Simulation summary

We ran PBE on beta-O2Pb (space group #136) (+1.6% [110] uniaxial strain, lateral dimensions fixed) and found that its calculated energy gap is 0.00 eV. Measurements on unstrained O2Pb (β, P42/mnm) find an optical gap of 1.7 eV.
When TaWO4 (space group Cmmm) is calculated with LDA, the calculated energy gap is 0.00 eV.
We ran LDA on CuIr (space group #187) (-2.25% [1-100] uniaxial strain, lateral dimensions fixed) and found that its average DOS within approximately ±0.2 eV of the Fermi level is 1.143 states/eV per atom and its average Fermi velocity is 3.168 10⁵ m/s.
When Sr2HfZrO6 (space group Pmna) is calculated with PBEsol (remark: doubtful), the harmonic average of the effective mass of holes over crystal directions is 2.198 m0.
We ran PBEsol on Ba3O9SrTa2 (space group #164) (-1.6% isotropic strain within the (11-20) plane) and found that its total energy per atom referenced to zero strain is 4.512 meV atom⁻¹ and its mean in-plane stress σ_∥ (positive = tensile) is -3.010 GPa.
We ran GFN1-xTB (tight binding) on SbGa4As5 (space group Cm) and found that its cell volume per atom is 23.7 Å^3/atom.
When TiGeSi2O8 (space group P3m1) is calculated with PBEsol, the cell volume per atom is 19.6 Å^3/atom.
We ran PBE on MnNi2Pt (space group #47) and found that its a is 2.697 Å, its b lattice parameter is 3.634 Å, its c-axis length is 5.251 Å, its volumetric mass density is 11.86 g/cm³, its average nearest-neighbour interatomic distance is 2.598 Å and its shortest Mn–neighbor distance in the first coordination shell is 2.605 Å.
We ran MS2 on ZrNiAl-type LaPtSn (remark: doubtful: it includes the strain energy of another functional's geometry) and found that its formation enthalpy is -1.13 eV/atom.
We ran HSE06@PBE on TeZn (space group #186) and found that its calculated energy gap is 2.24 eV. Measurements on TeZn (F-43m) find a band gap of 2.39 eV (2 K).
When FeGeHf (space group #189) (-3% isotropic strain within the (10-10) plane) is calculated with PET-MAD-S 1.6 (machine-learned potential), the cell volume per atom is 14.4 Å^3/atom.
When CoNiPt (space group #156) (ε_[11-20] = -0.75%, uniaxial) is calculated with PBEsol, the a is 2.618 Å, the c-axis length is 6.219 Å, the volumetric mass density is 14.14 g/cm³, the average nearest-neighbour interatomic distance is 2.474 Å, the shortest Ni–neighbor distance in the first coordination shell is 2.411 Å and the longest Ni–X distance (X = first-shell neighbor) is 2.650 Å.